When hexagonal Ni3Sn (-0.8% (0001) biaxial strain) is calculated with hybrid DFT (HSE06), the volume is 12.3 Å³/atom. When unstrained Ni3Sn (P63/mmc) is measured, the volume is 12.89 Å³/atom (diffraction).
We ran HISS on CaMg2VO4 in Cmmm (remark: not the ground state) and found that its volume is 10.6 Å³/atom.
We ran DD-RSH-CAM+SOC on HfGeO4 in I41/a and found that its calculated band gap is 7.71 eV.
We ran DFT (r2SCAN) on CdSn3 in I4/mmm, #139 and found that its Drude plasma energy (mean over directions) is 8.901 eV, its Drude plasma energy (in the basal plane) is 8.683 eV, its Drude plasma energy (along c) is 9.322 eV, its resistivity times mean free path, ρλ (mean over directions) is 8.568 10⁻¹⁶ Ω m², its resistivity times mean free path, ρλ (in the basal plane) is 9.085 10⁻¹⁶ Ω m² and its resistivity times mean free path, ρλ (along c) is 7.692 10⁻¹⁶ Ω m².
We ran DFT (PBEsol) on Hf2Mn3Fe in R-3m, #166 (uniaxial strain ∥ [0001]: -1%) and found that its volume is 13.5 Å³/atom.
When ZnNb2B6 in P6/mmm, #191 is calculated with hybrid DFT (HSE06), the volume is 9.1 Å³/atom.
When Ag2ZnSiSSe3 in Cm, #8 (-1.6% (100) biaxial strain) is calculated with hybrid DFT (HSE06), the lowest optical phonon at the zone centre (negative if imaginary) is 44.02 cm⁻¹.
When Sn4Se7S in R3m, #160 is calculated with hybrid DFT (HSE06), the density is 5.495 g/cm³, the mean distance to the nearest neighbour is 2.667 Å, the lattice constant a is 7.650 Å, the lattice constant c is 18.95 Å, the mean distance from S to its 3 nearest neighbours is 2.595 Å and the mean distance from Se to its 3 nearest neighbours is 2.706 Å.